Simulation summary

Ge2O8SiZr (Cmmm, No. 65) (+0.8% equibiaxial strain in (001)) was studied in GGA-PBEsol, where its mean atomic volume equals 9.9 Å³ per atom.
GaS3Sb (R3c, No. 161) (under an applied pressure of 0.5 GPa) was studied in GGA-PBE, where its hole effective mass (harmonic mean over directions) equals 0.451 m₀.
Within Stillinger-Weber (force field), HgSTe5Zn5 (Cm, No. 8) is found to have a Hill shear modulus of 22.86 GPa, a Young's modulus (Voigt–Reuss–Hill average) of 61.22 GPa, a VRH Poisson's ratio of 0.339, a longitudinal sound speed in the polycrystalline material of 3.954 km/s, a polycrystalline shear wave velocity of 1.950 km/s and a Debye characteristic temperature from elastic data of 215.8 K.
Within r2SCAN meta-GGA, In4N2PSb (Cm, No. 8) is found to have a unit-cell edge length a of 13.57 Å, a unit-cell edge length b of 3.817 Å, a unit-cell parameter c of 6.940 Å, a ρ_calc of 5.982 g/cc, a mean NN distance of 2.301 Å and an interaxial angle β in the conventional cell of 98.58 degrees.
Bi2Mg2Sr (P-3m1, No. 164) was studied in PBE0@PBE, where its calculated band-gap energy equals 1.74 eV.
Au2LaSi2 (I4/mmm, No. 139) (-1.5% (001) biaxial strain, out-of-plane dimension fixed) was studied in GGA-PBEsol, where its mean density of states in a window of roughly ±0.2 eV centred on EF equals 0.258 states/eV per atom, its ΔE vs. the undeformed cell equals 7.320 meV atom⁻¹ and its average of the two in-plane principal stresses (tension taken as positive) equals -4.216 GPa.
Ge4TiV (F222, No. 22) was studied in GGA-PBE, where its mean atomic volume equals 15.5 Å³ per atom.
Within r2SCAN meta-GGA, C5W6 (C2/m, No. 12) is found to have a calculated band-gap energy of 0.00 eV.
In the lab, O5V2 (Pmmn) at ambient pressure shows a volume of 12.91 Å³/atom (diffraction). Within GGA-PBE, O5V2 (I4/mmm, No. 139) (under an applied pressure of 5 GPa) is found to have a mean atomic volume of 15.0 Å³ per atom.
AsBaFe2P (I4mm, No. 107) (+3% equibiaxial strain in (110)) was studied in GGA-PBE, where its mean density of states in a window of roughly ±0.2 eV centred on EF equals 0.636 states/eV per atom, its ΔE vs. the undeformed cell equals 16.98 meV atom⁻¹ and its average of the two in-plane principal stresses (tension taken as positive) equals 4.417 GPa.
Ge2N4Si (I-42d, No. 122) (-3% [100] uniaxial strain) was studied in GGA-PBE, where its mean atomic volume equals 10.8 Å³ per atom.
Within GGA-PBEsol, S5Ta2 (Pbam, No. 55) is found to have a mean atomic volume of 25.5 Å³ per atom.
N2SnZn (R3m, No. 160) (+1.5% equibiaxial strain in (11-20)) was studied in PBE+D3(BJ), where its mean atomic volume equals 14.2 Å³ per atom.
Experiment gives NiSi (Pnma) a Young's modulus of 132 GPa (average for polycrystalline thin film). B20 NiSi (P213) was studied in GGA-PBE, where its mean density of states in a window of roughly ±0.2 eV centred on EF equals 0.344 states/eV per atom, its Hill shear modulus equals 45.01 GPa, its Young's modulus (Voigt–Reuss–Hill average) equals 124.6 GPa, its second-order elastic constant C11 equals 213.9 GPa, its second-order elastic constant C12 equals 163.3 GPa and its second-order elastic constant C44 equals 66.12 GPa.
Ba2LuMn3O7 (Pmmm, No. 47) was studied in r2SCAN meta-GGA, where its largest single-site spin moment (m_max) equals 4.160 Bohr magnetons.
SSe6TeW4 (Cm, No. 8) was studied in rev-vdW-DF2, where its mean atomic volume equals 20.9 Å³ per atom.